DFT results

baddeleyite-type niobium oxynitride by r2SCANh -> computed band gap 2.7 eV [observed: NbON (P21/c): band gap 2.1 eV (film)]